Computed values

When neutral Sc on the Ga site (Sc$_{\mathrm{Ga}}$) (site 1 of 3) in Sc$_{4}$Ga$_{3}$Ge (space group Pmm2, orthorhombic) (32-atom cell) is calculated with r²SCAN+SOC, the density of states within about 0.4 eV of the Fermi level is 0.676 states/eV per atom.
When LaLuO$_{3}$ (space group P3m1, trigonal) is calculated with GGA-PBEsol, the computed smallest direct gap is 4.335 eV. Experimentally, LaLuO3 (Pnma) has an optical gap of 5.6 eV (at an unstated temperature, on a single crystal).
We ran LDA on Ge$_{7}$Sb (space group R3m, rhombohedral) (remark: doubtful: the k-mesh, or the interpolation on it, may be too coarse) and found that its density of states within about 0.4 eV of the Fermi level is 0.545 states/eV per atom.
When a (10$\bar{1}$1) slab of W$_{6}$Ag (space group R$\bar{3}$, rhombohedral) (7.8 Å film) is calculated with r²SCAN+rVV10, the surface energy is 3.66 J/m2.
We ran HSE on a S substitutional on Br (S$_{\mathrm{Br}}$) in K$_{2}$PtBr$_{4}$ (space group P4/mmm, tetragonal) (1 in 16) and found that its computed widest gap near the Fermi level is 1.530 eV, its computed gap between filled and empty levels is 1.530 eV and its net spin moment of the cell is 1 μB.
We ran LDA on the (010) surface of TiNi5 (space group Cmmm) (5.3 Å film) and found that its work function is 4.42 eV.
We ran HSE on a (001) slab of V$_{3}$Ru (space group Cmcm, orthorhombic) (10.4 Å film) (remark: doubtful: it includes the strain energy of another functional's geometry) and found that its surface energy is 3.23 J/m2.
When a Cu substitutional on Au (Cu$_{\mathrm{Au}}$) in AuAg$_{2}$ (space group Fddd, orthorhombic) (1 in 8) is calculated with TM (remark: doubtful: it includes the strain energy of another functional's geometry), the substitution energy is 0.47 eV.
When a Ru substitutional on Rh (Ru$_{\mathrm{Rh}}$) in CaRhGe$_{2}$ (space group C2/m, monoclinic) (1 in 8) is calculated with rev-vdW-DF2, the density of states within about 0.4 eV of the Fermi level is 0.524 states/eV per atom.
We ran vdW-DF-C09 on a thin film exposing the (010) face of Ge$_{3}$O$_{4}$ (about 12 Å thick, with Se for the outermost O) and found that its density of states within about 0.2 eV of the Fermi level is 0.076 states/eV per atom.
When a Ga substitutional on In (Ga$_{\mathrm{In}}$) in Zr$_{4}$InN$_{2}$ (space group Cmcm, orthorhombic) (1 in 4) is calculated with r²SCAN, the substitution energy is -0.87 eV.
When an As substitutional on Sc (As$_{\mathrm{Sc}}$) in Sc$_{4}$C$_{3}$ (space group I$\bar{4}$3d, cubic) (1 in 16) is calculated with HSE, the computed widest gap near the Fermi level is 1.264 eV and the computed gap between filled and empty levels is 1.264 eV.